When ZrPdHg2 [P4/mmm] is calculated with MACE-MPA-0 (machine-learned potential) (remark: doubtful: it relaxed to a cell whose proportions differ from the given one's by over 8%), the elastic constant C44 is 40.20 GPa, the energy of mixing from ZrHg and PdHg in the P4/mmm structure is 25.36 meV/atom and the Poisson's ratio (Hill average) is 0.385.
When Hf₅RuRh₄ [P4/mmm] is calculated with PET-MAD-S 1.6 (machine-learned potential), the elastic constant C44 is 41.24 GPa, the Poisson's ratio (Hill average) is 0.401, the longitudinal speed of sound in a polycrystal is 3.853 km/s, the transverse speed of sound in a polycrystal is 1.567 km/s and the elastic Debye temperature is 204.2 K.
We ran SevenNet-0 (machine-learned potential) on Fe₆SiGe₂ [P-62m] and found that its elastic constant C44 is 53.77 GPa, its Poisson's ratio (Hill average) is 0.362, its longitudinal speed of sound in a polycrystal is 5.109 km/s, its transverse speed of sound in a polycrystal is 2.375 km/s and its elastic Debye temperature is 344.2 K.
When Co4PtNi15 [P4/mmm] is calculated with MACE-MPA-0 (machine-learned potential), the elastic constant C44 is 137.4 GPa and the Poisson's ratio (Hill average) is 0.296.
When MgPbSe₂ [R3m] is calculated with MACE-MPA-0 (machine-learned potential), the elastic constant C44 is 25.46 GPa, the Poisson's ratio (Hill average) is 0.298, the longitudinal speed of sound in a polycrystal is 3.559 km/s, the transverse speed of sound in a polycrystal is 1.909 km/s and the elastic Debye temperature is 215.5 K.
When Zr2Nb3Fe [R-3m] is calculated with PET-OMat-S (machine-learned potential), the elastic constant C44 is 52.23 GPa and the Poisson's ratio (Hill average) is 0.341.
When Ag₂HgBr₄ [I-4] is calculated with PBEsol0, the elastic constant C44 is 5.85 GPa, the highest zone-centre vibration of the computed cell is 164.9 cm⁻¹, the Poisson's ratio (Hill average) is 0.346, the longitudinal speed of sound in a polycrystal is 1.768 km/s, the transverse speed of sound in a polycrystal is 0.858 km/s and the elastic Debye temperature is 91.58 K.
When Zr₃Fe₂Rh [P4/mmm] is calculated with SevenNet-l3i5 (machine-learned potential), the elastic constant C44 is 0.90 GPa, the Poisson's ratio (Hill average) is 0.466, the longitudinal speed of sound in a polycrystal is 4.636 km/s, the transverse speed of sound in a polycrystal is 1.171 km/s and the elastic Debye temperature is 155.9 K.
We ran Stillinger-Weber (force field) on ordered ZnS₀.₂Se₀.₆Te₀.₂ [R3m] and found that its elastic constant C44 is 26.87 GPa, its Poisson's ratio (Hill average) is 0.319, its longitudinal speed of sound in a polycrystal is 4.945 km/s, its transverse speed of sound in a polycrystal is 2.548 km/s and its elastic Debye temperature is 296.5 K.
When Ir₃Cu [P4/mmm] is calculated with SevenNet-0 (machine-learned potential), the elastic constant C44 is 68.75 GPa and the Poisson's ratio (Hill average) is 0.410.
We ran MACE-MPA-0 (machine-learned potential) on IrGaO₄ [I4₁md] and found that its elastic constant C44 is 78.14 GPa, its Poisson's ratio (Hill average) is 0.335, its longitudinal speed of sound in a polycrystal is 5.788 km/s, its transverse speed of sound in a polycrystal is 2.886 km/s and its elastic Debye temperature is 437.3 K.
We ran DFT-r2SCAN on Y2RuCo [Fm-3m] and found that its elastic constant C44 is 44.10 GPa, its Poisson's ratio (Hill average) is 0.292, its longitudinal speed of sound in a polycrystal is 4.919 km/s, its transverse speed of sound in a polycrystal is 2.666 km/s and its elastic Debye temperature is 331.8 K.
We ran PET-OMat-S (machine-learned potential) on Ti₂TaSn [P4/mmm] and found that its elastic constant C44 is 79.84 GPa, its Poisson's ratio (Hill average) is 0.303, its longitudinal speed of sound in a polycrystal is 4.771 km/s, its transverse speed of sound in a polycrystal is 2.537 km/s and its elastic Debye temperature is 320.2 K.
When Zr₆PdTe₂ [P-62m] is calculated with PET-MAD-S 1.6 (machine-learned potential), the elastic constant C44 is 57.42 GPa, the Poisson's ratio (Hill average) is 0.301, the longitudinal speed of sound in a polycrystal is 4.979 km/s, the transverse speed of sound in a polycrystal is 2.655 km/s and the elastic Debye temperature is 315.8 K.
Experiment gives PbS (Fm-3m) a C44 of 25 GPa (single crystal), a Poisson's ratio of 0.28 (300 K, ultrasonic pulse-echo), a longitudinal speed of sound of 3460 m/s (NaCl type), a transverse speed of sound of 2.049 km/s (295 K, Voigt-Reuss-Hill average of measured elastic constants) and a Debye temperature of 225 K (cubic NaCl, calorimetric, 3-D Debye fit to heat capacity, 50 K to room temperature). We ran rev-vdW-DF2 on galena (PbS) and found that its elastic constant C44 is 44.59 GPa, its Poisson's ratio (Hill average) is 0.256, its longitudinal speed of sound in a polycrystal is 3.598 km/s, its transverse speed of sound in a polycrystal is 2.061 km/s and its elastic Debye temperature is 226.6 K.
We ran DFT-r2SCAN on NbAu₄ [I4/m] and found that its elastic constant C44 is 29.45 GPa, its Poisson's ratio (Hill average) is 0.434, its longitudinal speed of sound in a polycrystal is 3.500 km/s, its transverse speed of sound in a polycrystal is 1.192 km/s and its elastic Debye temperature is 155.7 K.